Calculated properties

When Pd2In3 (P-3m1) (-0.8% biaxial strain in the (0001) plane) is calculated with optB86b-vdW, the density of states within about 0.2 eV of the Fermi level is 0.302 states/eV per atom. We ran r²SCAN on CdZn3SeS2Te (Cm) and found that its mean electron effective mass is 0.15 electron masses. When 1T-hafnium(IV) selenide is calculated with LDA, the volume is 23.2 Å³ per atom. When trigonal sodium barium oxide (Na2BaO2) (P-3m1) is calculated with MACE-MPA-0 (machine-learned potential), the formation energy is -1.82 eV per atom. We ran r2SCAN+D3(BJ)-ATM on monoclinic strontium calcium oxide (Sr5CaO6) (C2/m) and found that its lowest optical phonon at the zone centre (negative if imaginary) is 114.9 cm⁻¹, its mean electronic relative permittivity is 3.528 and its long-wavelength refractive index (mean over directions) is 1.878. When tetragonal strontium gallium niobium oxide (Sr2GaNbO6) (I4/m) is calculated with PET-OMAD-S (machine-learned potential) (remark: doubtful: the cell is unstable against strain in DFT), the shear modulus (Hill average) is 65.89 GPa, the Young's modulus (Hill average) is 174.3 GPa, the elastic constant C11 is 272.7 GPa, the elastic constant C12 is 86.95 GPa, the elastic constant C13 is 119.5 GPa and the elastic constant C33 is 282.2 GPa. When CuBS2 (I-42d) is measured, the optical gap is 3.61 eV (at an unstated temperature, by diffuse reflectance, on a powder). When tetragonal CuBS2 (I-42d) (+3% biaxial strain in the (110) plane) is calculated with HSE03, the calculated smallest direct gap is 2.715 eV. When InGa4Sb5 (Imm2) is calculated with r2SCAN+D3(BJ) (remark: doubtful: the gap is so narrow that the bands may be inverted), the mean electron effective mass is 0.02 electron masses.